Simulation summary

2H-MoSe2 (P63/mmc)
functional: r²SCAN and r²SCAN+rVV10
high-frequency dielectric constant: 12.9
ionic permittivity: 0.30
optical refractive index: 3.59
n_max − n_min: 1.395
below-bandgap Fresnel reflectance: 0.319
electronic part of the polarisability (αel): 11.8 Å³ per formula unit
experiment: electronic permittivity = 17.1 (2H, in the basal plane, infrared reflectivity), refractive index = 3.26 (2H, at 400 nm, Kramers-Kronig reflectivity), size of the birefringence = 1.44 (layered, uniaxial, at 1550 nm, optically negative, spectroscopic ellipsometry)

K2MgMo2O8·2H2O (P-1, triclinic)
functional: HSE06
high-frequency dielectric constant: 2.64
optical refractive index: 1.62
n_max − n_min: 0.047
below-bandgap Fresnel reflectance: 0.057
electronic part of the polarisability (αel): 21.0 Å³ per formula unit